First-principles data

When SZn (space group No. 194) (relaxed from P63/mmc) is calculated with DFT-LDA, the volume is 20.7 A^3/atom. In experiments on SZn (16-layer polytype, P63mc), the volume is 19.78 Å³/atom (diffraction).
We ran WC on rock-salt HfN and found that its near-Fermi-level density of states (DOS, window half-width ≈ 0.2 eV) is 0.304 states/eV per atom and its average Fermi velocity is 10.88 10⁵ m/s.
When SrCd3F8 (space group Pm-3m) is calculated with GW (G0W0 from PBE), the calculated energy gap is 6.11 eV.
We ran PBEsol+D3(BJ) on ordered MgSi0.5Ge0.5N2 (space group No. 7) (biaxially strained by +1.5% in the (010) plane, cell otherwise fixed) and found that its calculated E_g^dir is 3.461 eV.
When InScN2 (space group P3m1) is calculated with HSE06 hybrid DFT, the calculated energy gap is 2.37 eV.
We ran LAK on O4SiTi (space group No. 216) (under biaxial strain of -1.5% in the (001) plane) and found that its strain energy per atom is 2.903 meV atom⁻¹ and its avg. in-plane stress (+ = tension) is -1.356 GPa.
We ran DFT (PBE) on HfO3Pb (space group No. 55) (under uniaxial strain of -1% in the [010] direction) and found that its volume is 14.3 A^3/atom. Experiment gives unstrained HfO3Pb (Pbam) a volume of 14.10 Å³/atom (100 K, diffraction).
When AsGaIn2Sb2 (space group No. 44) (under biaxial strain of +2.4% in the (010) plane) is calculated with r2SCAN meta-GGA (remark: without LO-TO splitting), the highest phonon wavenumber at q = 0 (without LO–TO splitting) is 215 1/cm.
We ran DFT (PBE) on Ruddlesden-Popper Sr3Fe2O6 (space group I4/mmm) (+2.4% biaxial strain in the (110) plane, other dimensions held) and found that its mean nearest-neighbor separation is 2.143 Å, its smallest first-neighbour distance of oxygen is 1.944 Å and its maximum distance from O to its first-shell neighbors is 1.998 Å.
When Mn2CoAgSb2 (space group R3m) is calculated with DFT (PBE), the net magnetic moment μ is 1.34 μB per atom.
When AlFeIn2O6 (space group No. 12) is calculated with DFT (PBEsol) (remark: doubtful), the net magnetic moment μ is 0.21 μB per atom.
When Mo3ReS4Se4 (space group No. 156) (under biaxial strain of -1% in the (0001) plane) is calculated with GFN1-xTB (tight binding) (remark: doubtful: it relaxed to a cell whose proportions differ from the given one's by over 8%), the calculated energy gap is 0.00 eV.
When SrTiB4C4 (space group P4/m) is calculated with PET-OMAD-S (machine-learned potential), the elastic constant C44 is 50.77 GPa, the Poisson's ratio ν_H in the Hill approximation is 0.250, the polycrystalline longitudinal sound velocity is 8.751 km/s, the polycrystalline transverse sound velocity is 5.052 km/s and the Θ_D (elastic) is 784.5 K.
When In4Ga3BN8 (space group Pm) is calculated with HSE06@PBE, the calculated E_g^dir is 1.272 eV.
We ran SCAN on SiSn2 (space group No. 74) (under uniaxial strain of -0.5% in the [010] direction) and found that its calculated energy gap is 0.00 eV.
When Ca2IrO6Sr (space group No. 225) (at the lattice parameters of Ba2SrIrO6) is calculated with DFT (PBEsol), the net magnetic moment μ is 0.20 μB per atom.